FeSi-type PtAl was studied in SCAN, where its atomic volume equals 14.2 Å3/atom.

A15 Mo3Ga (Pm-3n) was studied in HSE06, where its unit-cell parameter a equals 4.915 angstrom. In experiments on it, a = 4.943 Å (β-W type).

Within LDA, Cs2W3O9(TeO3) (P63) is found to have an optical dielectric constant of 4.78.

orthorhombic silver niobate (Pbcm, no. 57) was studied in HSE06+D3, where its ΔHf equals -1.91 eV per atom.

Within RPBE, MgCr2O4 (magnesium chromite) (Cmcm, no. 63) is found to have an incompressibility of 167 GPa. When it is measured, the bulk modulus is 185.4 GPa (with its pressure derivative fixed at 4, by x-ray diffraction under pressure).

Fe2MnGa (Fm-3m, no. 225) was studied in HSE06, where its theoretical E_gap equals 0.00 eV.

cubic lutetium dihydride was studied in PBE+D3, where its atomic volume equals 10.2 Å3/atom. Experiment gives LuH2 (Fm-3m) a volume of 10.62 Å³/atom (diffraction).

Within optB86b-vdW, L12 ScPt3 is found to have a ΔHf of -1.08 eV per atom. Experiment gives it a formation enthalpy of -0.98 eV/atom.

LiGaS2 (lithium thiogallate) (Pna2_1, no. 33) (geometry optimized with r2SCAN) was studied in CAM-B3LYP, where its theoretical E_gap equals 7.02 eV. Experiment gives it a band gap of 4.15 eV (orthorhombic Pna21, single crystal, optical absorption).

Within HSE06, alpha-copper(I) thiocyanate is found to have a unit-cell parameter a of 6.749 angstrom, a b lattice parameter of 11.008 angstrom and a c of 7.326 angstrom. In the lab, CuSCN (Pbca) shows a = 6.662, b = 10.994, c = 7.224 Å (diffraction, on the paper's own axes).

Within HSE06+D3, higher manganese silicide Mn15Si26 is found to have a theoretical E_gap of 0.00 eV. When Mn15Si26 (I-42d) is measured, the band gap is 0.7 eV (single crystal, thermal gap, extrapolated to 0 K, corrected for MnSi precipitates, resistivity vs temperature).

Within PBE, CsDyCdSe3 (Cmcm, no. 63) is found to have an atomic volume of 32.8 Å3/atom. In experiments on CsDyCdSe3 (Cmcm), the volume is 31.00 Å³/atom (153 K, diffraction).

Within r²SCAN, Co2B (dicobalt boride) (I4/mcm, no. 140) is found to have a ΔHf of -0.18 eV per atom.

Within HSE06, CsGdCdSe3 (Cmcm) (remark: in its own antiferromagnetic order) is found to have a net magnetic moment μ of 0.00 Bohr magnetons per atom.

Pt2B (P6_3/mmc, no. 194) was studied in rev-vdW-DF2, where its net magnetic moment μ equals 0.00 Bohr magnetons per atom.

Within r2SCAN+D3, B20 iron germanide (P2_13, no. 198) is found to have a unit-cell parameter a of 4.653 angstrom. Experimentally, it has a = 4.698 Å (B20, single crystal).

rock-salt uranium monoxide was studied in vdW-DF3-opt2, where its unit-cell parameter a equals 4.831 angstrom. In the lab, it shows a = 4.92 Å (diffraction).

Within PBE0, Zr2InC MAX phase (P63/mmc) is found to have a ΔHf of -0.86 eV per atom.

SrMn2As2 (P-3m1, no. 164) was studied in optB86b-vdW, where its ΔHf equals -0.58 eV per atom.

Within vdW-DF3-opt2, Tl2Cu2SnS4 (Ibam, no. 72) is found to have an atomic volume of 22.6 Å3/atom. Measurements on it find a volume of 22.58 Å³/atom (175 K, diffraction).

Within AM05, tetragonal Na3PS4 (P-421c) is found to have a theoretical Eg (direct) of 2.28 eV. In experiments on it, the band gap is 4.05 eV (powder, UV-vis diffuse reflectance).

hcp osmium was studied in LAK, where its elastic stiffness c33 equals 841 GPa, its elastic stiffness c44 equals 264 GPa and its elastic stiffness c66 equals 262 GPa. When it is measured, the C33 is 819.9 GPa (single crystal, 300 K), the C44 is 259.2 GPa (single crystal, 300 K) and the C66 is 268 GPa (single crystal).

Within BEEF-vdW, ZrSiS (P4/nmm) is found to have an incompressibility of 122 GPa. Experimentally, ZrSiS (P4/nmm) has a bulk modulus of 141 GPa (tetragonal PbFCl-type, high-pressure synchrotron XRD).

ulexite (NaCaB5O6(OH)6·5H2O) was studied in rVV10, where its atomic volume equals 8.4 Å3/atom. Experiment gives it a volume of 8.61 Å³/atom (diffraction).